{"compound": "Si2H2Cl4", "space_group": "P21/c", "method": "EV93", "computed direct gap Eg,dir [eV]": 5.031}
{"compound": "SrAg2GeS3Se", "space_group": "P21", "method": "PBEsol", "remark": "doubtful: the gap is so narrow that the bands may be inverted", "hole eff. mass (directional harmonic avg.) [m0]": 0.380}
{"compound": "rhombohedral Bi", "system": "-1% biaxial strain parallel to (10-10)", "method": "HSE06", "DOS near EF (about ±0.2 eV) [states/eV per atom]": 0.045}
{"compound": "TiRhCu4", "space_group": "F-43m", "method": "r2SCAN", "E_form [eV/atom]": -0.19}
{"compound": "Mo3VS2Se6", "space_group": "P3m1, #156", "method": "HSE06", "maximum atom-resolved spin moment [μ_B]": 1.576}
{"compound": "MnCo2Ge", "space_group": "Fm-3m, #225", "system": "-1.5% biaxial strain parallel to (001)", "measured": "unstrained MnCo2Ge (L21 Heusler, Fm-3m): band gap = 0 eV (metallic, no gap)", "method": "HSE06", "computed band gap [eV]": 0.00}
{"compound": "BiAsSe2Te", "space_group": "R-3m, #166", "method": "mBEEF", "hole eff. mass (directional harmonic avg.) [m0]": 0.516}
{"compound": "Ba3WO6", "space_group": "Fm-3m, #225", "method": "DD-r2SCANH", "computed direct gap Eg,dir [eV]": 4.919}
{"compound": "Eu3Mg4Y", "space_group": "P4/mmm", "method": "WC", "DOS near EF (about ±0.2 eV) [states/eV per atom]": 1.464, "spin polarization ratio near the Fermi energy [%]": 48.29, "maximum atom-resolved spin moment [μ_B]": 6.808}
{"compound": "Ga3Al2N4Sb", "space_group": "Cm", "method": "MACE-MPA-0 (machine-learned potential)", "E_form [eV/atom]": -0.50}
{"compound": "Zr6AlSi", "space_group": "P-6m2, #187", "method": "mTASK", "R(589 nm) [%]": 51.59, "589 nm refractive index": 3.496, "imaginary part of the refractive index at 589 nm": 2.945, "193 nm refractive index": 1.791, "imaginary part of the refractive index at 193 nm": 2.066}
{"compound": "K2NaHfOF5", "space_group": "I4mm, #107", "method": "r2SCAN", "electron effective mass m* [m0]": 0.55}
{"compound": "TiNbMoCu", "space_group": "Pmmm, #47", "system": "+0.5% biaxial strain parallel to (001)", "method": "r2SCAN", "lattice parameter along the a axis [Å]": 3.250, "lattice parameter b [Å]": 5.996, "lattice parameter c [Å]": 12.80, "density [g/cc]": 7.997, "mean nearest-neighbour (NN) spacing [Å]": 2.714, "shortest bond length from Ti to its first coordination sphere [Å]": 2.686}
{"compound": "Cu7Cd", "space_group": "Fm-3m", "system": "at 10 GPa", "method": "OFR2", "volume per atom [Å³ per atom]": 11.7}
{"compound": "RuIrO4", "space_group": "Pmn21, #31", "system": "+1.2% biaxial strain parallel to (001)", "method": "SCAN", "remark": "doubtful: the average over energy may be far from the value at the Fermi level itself, and can even change the other way", "DOS near EF (about ±0.4 eV) [states/eV per atom]": 0.458}
{"compound": "YGe", "space_group": "P63/mmc, #194", "system": "input structure: wurtzite (B4)", "method": "PET-OMAD-S (machine-learned potential)", "volume per atom [Å³ per atom]": 30.4}